PtSi (P213) by GGA-PBEsol => density of states N(E) averaged over approximately EF ± 0.2 eV 0.228 states/eV per atom
CdPbH4 (No. 123), 6 GPa by WC => density of states N(E) averaged over approximately EF ± 0.2 eV 0.102 states/eV per atom
NiFeMn2 (No. 123) by r²SCAN => density of states N(E) averaged over approximately EF ± 0.2 eV 0.760 states/eV per atom, spin polarization around the Fermi energy -3.47 %, maximum spin magnetic moment on a single atom 3.734 μ_B
γ-MgH2 (Pbcn) by vdW-DF-cx => cell volume per atom 10.2 Å³ per atom [measured: MgH2 (P42/mnm): volume 10.27 Å³/atom (diffraction)]
CuBiTe2 (R-3m), at 3 GPa by r²SCAN => cell length a 4.168 angstrom, unit cell dimension c 20.47 angstrom, theoretical density 8.534 g cm⁻³, mean NN distance 2.879 angstrom, shortest Bi–X distance (X in the first shell) 3.118 angstrom, longest center-to-vertex distance in the Bi coordination polyhedron 3.118 angstrom
PbCu2 (I4/mmm) by EAM (force field) => wavenumber of the lowest-lying optical phonon at the Brillouin zone centre (negative if imaginary) 73.85 cm^-1
ZnPtIn (No. 74) by r²SCAN (remark: doubtful: it includes the strain energy of another functional's geometry) => enthalpy of formation -0.39 eV/atom
TiTaCN (P3m1) by PET-OMat-S (machine-learned potential) => compression modulus 257 GPa
Nb2TaZrHfN5 (No. 44), +2.4% shear deformation between [001] and [100] by GGA-PBE => calculated band gap 0.00 eV
ordered CuIn0.5Ga0.5O2 (No. 187), uniaxial strain ε = +0.75% along [0001] by GGA-PBE => mean lateral strain ε_lat -0.281 %
rhombohedral graphite (C) (R-3m), started as C2/m by PET-OMat-S (machine-learned potential) (remark: doubtful: it includes the strain energy of another functional's geometry) => energy difference ΔE with respect to the P63/mmc phase -1.34 meV atom⁻¹
zinc-blende GaSb (F-43m), -0.8% uniaxial strain along [001] by LDA => cell volume per atom 27.7 Å³ per atom